Simulation summary

formula, symmetry, case, functional, remark, result, experiment
Al6N5P, P3m1, -, PET-MAD-S 1.6 (machine-learned potential), without LO-TO splitting, highest-frequency Γ mode without LO–TO splitting 828 cm^-1, -
Si3Ge2Sn, Imm2, -, HSE06@PBE, -, calculated minimum direct band gap 0.786 eV, -
zinc-blende GaAs, #216, -, DFT (PBEsol), doubtful: the gap is so narrow that the bands may be crossed or inverted, calculated minimum direct band gap 0.086 eV, band gap 1.4 eV (300 K)
TiTaCo2Si2, #31, -, DFT (PBEsol), -, unit-cell parameter a 3.640 angstrom; b lattice parameter 6.112 angstrom; length of lattice vector c 6.897 angstrom; density 8.720 g/cm^3; mean nearest-neighbour distance 2.369 angstrom; shortest bond length from Ti to its first coordination sphere 2.582 angstrom, -
Co2PI, #187, -, DFT (PBE), -, V/N 16 Å³/atom, -
BP, #166, -, DFT (PBE), -, V/N 12 Å³/atom, BP (F-43m): volume 11.68 Å³/atom (diffraction)
TiSn3S8, #166, "+3% uniaxial deformation along [11-20], cell otherwise fixed", HSE06 hybrid DFT, -, calculated minimum direct band gap 1.266 eV, -
Na5InGe2, #11, "+1.6% uniaxial deformation along [100], cell otherwise fixed", DFT (PBEsol), -, mean nearest-neighbour distance 2.872 angstrom; shortest bond length from In to its first coordination sphere 2.529 angstrom; distance from In to its farthest first-shell neighbor 2.547 angstrom, -
PdAg3, I4/mmm, +3% uniaxial strain along [001], DFT (PBE), -, lowest zone-center optical phonon frequency (negative if imaginary) 107.5 cm^-1, -
BiSb3Se3Te3, -, 2D slab, r2SCAN meta-GGA, -, calculated minimum direct band gap 1.081 eV, -
Li2TaAsO6, #83, -, DFT (PBE), -, V/N 11 Å³/atom, -
TiSn2S4Se2, #156, shear strain of +2.25% between the [1-100] and [0001] directions, r2SCAN+D3(BJ), -, mean nearest-neighbour distance 2.548 angstrom; shortest bond length from Ti to its first coordination sphere 2.447 angstrom; distance from Ti to its farthest first-shell neighbor 2.597 angstrom, -
zinc-blende SiGe, -, (001)-plane biaxial strain: -0.75%, DFT (PBEsol), -, calculated VBM–CBM gap 0.4 eV, "Si0.5Ge0.5 (alloy, amorphous): optical gap 1.45 eV (film, hydrogenated a-Si,Ge:H, about 50 at.% Ge, glow discharge, Tauc plot)"
PtPdSi2, Pmc21, -, DFT (PBEsol), -, V/N 15 Å³/atom, -
Sn3GeO8, P2, -, DFT (PBEsol), -, E_form -1.7 eV per atom, -
Hf2RuNi, P4/mmm, +2% biaxial strain in the (001) plane, LDA+SOC, -, density of states within about 0.2 eV of the Fermi energy 0.736 states/eV per atom, -